monoclinic Sc6N3S2O in C2/m by DFT-PBEsol => density of states within about 0.4 eV of the Fermi level 0.294 states/eV per atom
SrCa5O6 in C2/m by DFT-r2SCAN (remark: doubtful) => electron effective mass 0.56 m_e
hexagonal NaBeSb in P63/mmc by DFT-r2SCAN => density 3.683 g/cm³, mean distance to the nearest neighbour 2.711 Å, lattice constant a 4.153 Å, lattice constant c 9.283 Å, mean distance from Sb to its 3 nearest neighbours 2.398 Å [observed: density 3.71 g/cm³ (Ni2In type, directly measured density), a = 4.144, c = 9.32 Å (diffraction)]
rhombohedral Hf2PdTe3Se3 in R3 by rVV10 => shear modulus (Hill average) 13.15 GPa, Young's modulus (Hill average) 34.52 GPa, elastic constant C11 68.13 GPa, elastic constant C12 27.10 GPa, elastic constant C13 16.39 GPa, elastic constant C33 36.88 GPa
orthorhombic SnSiO4 in Cmmm, +1% (010) biaxial strain by PBEsol on HSE06 bands + SOC => electron mobility at 300 K (mean over directions) 353.3 cm²/(V s), electron mobility at 300 K (in the strained plane, on average) 378.9 cm²/(V s), electron mobility at 300 K (normal to the strained plane) 302.1 cm²/(V s)
tetragonal BaMg2As2 in I4/mmm by PBEsol on HSE06 bands + SOC => electron mobility at 300 K (mean over directions) 116.0 cm²/(V s), electron mobility at 300 K (in the basal plane) 119.3 cm²/(V s), electron mobility at 300 K (along c) 109.5 cm²/(V s), hole mobility at 300 K (mean over directions) 31.13 cm²/(V s), hole mobility at 300 K (in the basal plane) 20.67 cm²/(V s), hole mobility at 300 K (along c) 52.05 cm²/(V s)
rhombohedral Pb2SnBr6 in R-3m, at 1 GPa by DFT (LDA) => volume 30.8 Å³/atom
tetragonal TaAu in P4/nmm by DFT-HSE06 => lowest optical phonon at the zone centre (negative if imaginary) 50.62 cm⁻¹
Ba2O2Te in C2/m by DFT-PBEsol => transverse speed of sound in a polycrystal 2.027 km/s, elastic Debye temperature 229.8 K
LuTi2Ga4 in I4/mmm by DFT-PBEsol => density of states within about 0.4 eV of the Fermi level 0.774 states/eV per atom
monoclinic SrBi2O4 in C2/m, fixed CaBi2O4 cell by HISS => calculated band gap 3.12 eV
monoclinic SrZnGa2O5 in C2 by DFT-PBEsol => lowest optical phonon at the zone centre (negative if imaginary) 47.49 cm⁻¹, mean electronic relative permittivity 4.266, long-wavelength refractive index (mean over directions) 2.065
SiO2 in P21 by SCAN+rVV10 => volume 14.4 Å³/atom [observed: SiO2 (P3221): volume 12.57 Å³/atom (diffraction)]
rhombohedral Al2PSb in R-3m by DFT-r2SCAN => density of states within about 0.2 eV of the Fermi level 0.326 states/eV per atom
orthorhombic Ti6Nb2VZn3 in Cmmm, -1.2% (001) biaxial strain by PET-OMat-S (machine-learned potential) => energy relative to the unstrained cell 0.940 meV/atom, mean in-plane stress, positive in tension -0.825 GPa
tetragonal Rb2CdO2 in I4/mmm by PBEsol+D3(BJ) => calculated smallest direct gap 1.663 eV
trigonal KScS2 in P-3m1 by BEEF-vdW => bulk modulus 47 GPa
monoclinic HfPt2Se5Te in Cm by rVV10 => formation energy -0.58 eV/atom
cubic CuAl5O8 in F-43m by DFT-r2SCAN => density 4.205 g/cm³, mean distance to the nearest neighbour 1.860 Å, lattice constant a 8.019 Å, mean distance from Al to its 4 nearest neighbours 1.877 Å
monoclinic Cd2HgSeTe2 in Cm by DFT-HSE06 => shortest distance from Te to its first shell of neighbours 2.822 Å, longest distance from Te to its first shell of neighbours 2.846 Å
rhombohedral NiPtF6 in R-3 by DFT-r2SCAN => magnetic moment 0.25 μB/atom [observed: saturation moment per atom 0.136 μB (LiSbF6 type, 4.2 K, magnetization vs 1/H)]
tetragonal SnSi3 in P-4m2, uniaxial strain ε = -3% along [100] by DFT (LDA) => volume 22.6 Å³/atom
triclinic In2AlGaS4 in P1 by BEEF-vdW => hole mass (harmonic mean over directions) 0.508 m_e
In2AlGaP2Sb2 in Cm by DFT-PBEsol => shear modulus (Hill average) 30.96 GPa, Young's modulus (Hill average) 79.10 GPa, highest zone-centre vibration of the computed cell 367.7 cm⁻¹, energy of mixing from InAlPSb and InGaPSb in the Cm structure -6.328 meV/atom, Poisson's ratio (Hill average) 0.278, Vickers hardness (empirical estimate) 4.674 GPa
tetragonal Ag2CdGeS4 in I-4 by DFT-HSE06 => calculated smallest direct gap 1.972 eV [observed: Ag2CdGeS4 (Pna21): band gap 2.32 eV (UV/vis/NIR diffuse reflectance)]
rhombohedral SnZrCl6 in R-3, uniaxial strain ε = -0.8% along [0001] by PET-MAD-S 1.6 (machine-learned potential) => volume 27.9 Å³/atom
Hf2SnBi3 in P-4m2 by r2SCAN+SOC => volume 25.8 Å³/atom
orthorhombic WRuAl2 in Ama2, fixed WRuIr2 cell by DFT-HSE06 => calculated band gap 0.00 eV
rhombohedral Sr3In4O9 in R32 by DFT-PBEsol => volume 14.6 Å³/atom
orthorhombic MoPtNi2 in Pmm2 by WC (remark: doubtful: it includes the strain energy of another functional's geometry) => formation energy -0.16 eV/atom
tetragonal Na2LiSbSe4 in I-4 by PET-OMat-S (machine-learned potential) => lowest optical phonon at the zone centre (negative if imaginary) 40.70 cm⁻¹
orthorhombic Pt2SeS in Fmmm, uniaxial strain ∥ [100]: -2.25%, transverse dimensions constant by DFT-HSE06 (remark: without LO-TO splitting) => highest zone-center phonon 419 cm-1